cubic Sc2ZnAl in Fm-3m by PBEsol -> resistivity ρ at 300 K 22.4 micro-ohm cm
VNb2C2 in R-3m by LDA -> density of states within about 0.2 eV of the Fermi energy 0.450 states/eV per atom
orthorhombic Fe4PtNi in Cmmm by HSE06 -> ΔEf -0.27 eV/atom
Na4Ag2Br3Cl3 in Amm2 by r2SCAN+D3(BJ)-ATM (remark: doubtful: it includes the strain energy of another functional's geometry) -> E_mix (ref. Na2AgCl3 and Na2AgBr3, both I4/mmm) 7.577 meV per atom
hexagonal AgCl in P63/mmc by HISS (remark: without LO-TO splitting) -> ω_max(Γ) 229 cm^-1 [experimental value: AgCl (Fm-3m): highest zone-centre phonon = 105 cm⁻¹ (290 K, far-infrared reflection)]
orthorhombic TaH in Cccm by r2SCAN+rVV10 -> ΔEf -0.21 eV/atom
tetragonal La2RhSe in P4/mmm by r2SCAN+SOC -> volume 27.4 Å³ per atom
orthorhombic LuY2N3 in Imm2 by r2SCAN -> average electron effective mass 0.33 m_0
orthorhombic ZnPb3S2Se2 in Pmm2 by PET-OMAD-S (machine-learned potential) -> min. optical phonon freq. at Γ (imag. as negative) -109.1 cm^-1
MgCdTe2 in P4/mmm by r2SCAN (remark: without LO-TO splitting) -> ω_max(Γ) 138 cm^-1
TiFe4Pd in F-43m by MS1 (remark: doubtful) -> magnetic moment 1.41 μB per atom
rhombohedral Pb4SSe2Te in R3m by PBEsol -> volume 28.8 Å³ per atom